Calculations on ScKCs2I6 [No. 225] with PET-OMat-S (machine-learned potential) yield a volume of 49.7 Å³ per atom. With PBEsol, we obtain for rock-salt ScN [Fm-3m] a volume of 11.2 Å³ per atom. Measurements on ScN (Fm-3m) find a volume of 10.94 Å³/atom (diffraction). With MACE-MPA-0 (machine-learned potential), we obtain for InGaSeTe [P4mm] a lowest optical phonon at the zone centre (negative if imaginary) of -28.62 cm⁻¹. Calculations on Fe3VN [No. 221] with revPBE (remark: doubtful) yield a net magnetic moment of 0.69 μB per atom. Calculations on FeTlO3 [No. 167] with WC yield a density of states within about 0.4 eV of the Fermi level of 0.540 states/eV per atom, a spin polarisation near the Fermi level of -47.23 % and a largest spin moment on one atom of 2.741 μB. Calculations on Cr2Ti7Na2O19 [No. 12] with PBE+U yield a formation energy of -3.03 eV per atom. With WC, we obtain for ReCl6 [No. 148] (uniaxially strained by -3% along [0001]) a net magnetic moment of 0.14 μB per atom. With HSE06@PBE, we obtain for AgBr [Fm-3m] (on the lattice of AgCl) a theoretical band gap of 1.96 eV. When unstrained AgBr (Fm-3m) is measured, the band gap is 2.8 eV (probably optical gap). Calculations on CaB6 [Pm-3m] (-0.75% uniaxial strain along [001]) with AM05 yield an energy relative to the unstrained cell of 1.199 meV/atom and a uniaxial stress, positive in tension of -3.410 GPa. With PBE, we obtain for PbSiGe2 [No. 25] (under uniaxial strain of +1.6% in the [100] direction, other dimensions fixed) a density of states within about 0.2 eV of the Fermi level of 0.095 states/eV per atom, an energy relative to the unstrained cell of 1.943 meV/atom and a uniaxial stress, positive in tension of 1.377 GPa. With r2SCAN, we obtain for SrEuAsI [No. 160] ([1-100]–[0001] shear strain: +6.75%) a largest spin moment on one atom of 6.554 μB. Calculations on Cu2AgSb [No. 216] with r2SCAN yield a theoretical band gap of 0.00 eV. Calculations on LiNbO3-type TaLiO3 (under biaxial strain of -2.4% in the (11-20) plane) with r2SCAN yield a theoretical smallest direct gap of 4.467 eV. Experimentally, unstrained TaLiO3 (R3c) has a smallest direct gap of 4.9 eV (298 K). Calculations on AlGaSb2 [No. 26] ([100]–[010] shear strain: +5.4%) with MACE-MPA-0 (machine-learned potential) yield a lowest optical phonon at the zone centre (negative if imaginary) of 44.12 cm⁻¹. Calculations on Al2ScGaO6 [No. 146] (under biaxial strain of -2.25% in the (0001) plane) with PBEsol yield a strain normal to the (0001) plane of 1.679 %. With LDA, we obtain for ZrTiN2 [P2/m] (+2.4% uniaxial strain along [001], other dimensions held) a theoretical band gap of 0.00 eV. Calculations on fcc Co with PBEsol yield an elastic constant C12 of 200.7 GPa, an elastic constant C44 of 166.9 GPa, a largest spin moment on one atom of 1.588 μB, a Poisson's ratio (Hill average) of 0.295, a longitudinal speed of sound in a polycrystal of 6.538 km/s and a transverse speed of sound in a polycrystal of 3.527 km/s. Experimentally, it has a C12 of 160 GPa (298 K), a C44 of 92 GPa (298 K) and a Poisson's ratio of 0.337 (β (fcc), 298 K). Experimentally, Co (cubic close-packed (fcc), nanocrystalline, Fm-3m) has an ordered moment of 1.8 μB (film, 21.6 nm, for Co, 300 K, SQUID magnetometry). Experimentally, Co (fcc + hcp) has a longitudinal speed of sound of 5.749 km/s (polycrystal, cast, mixed 33% fcc and 67% hcp) and a transverse speed of sound of 2.98 km/s (polycrystal, cast, mixed 33% fcc and 67% hcp). Calculations on GaRbO2 [No. 227] (under biaxial strain of -2% in the (001) plane) with HSE06@PBE yield a theoretical band gap of 4.27 eV. Calculations on Mo4WTaP6 [No. 25] with PBEsol yield a formation energy of -0.75 eV per atom. Calculations on Ga4Sb2AsP [No. 111] with PBE (remark: without LO-TO splitting) yield a highest zone-center phonon frequency of 292 cm⁻¹. With PBEsol, we obtain for GaInO3 [No. 161] a theoretical band gap of 1.38 eV. Measurements on GaInO3 (β-Ga2O3 type, C2/m) find a band gap of 3.3 eV (approximate). Calculations on Na4CaTe2Cl2 [I4/mmm] with PBE yield a theoretical band gap of 1.11 eV. Calculations on Al3AsSb2 [No. 44] with r2SCAN yield a theoretical smallest direct gap of 1.433 eV. With r2SCAN, we obtain for ZrSi [No. 194] (under biaxial strain of -0.8% in the (0001) plane) (remark: doubtful: the k-mesh, or the interpolation on it, may be too coarse) a density of states within about 0.2 eV of the Fermi level of 0.313 states/eV per atom and a mean Fermi velocity of 4.705 10⁵ m/s.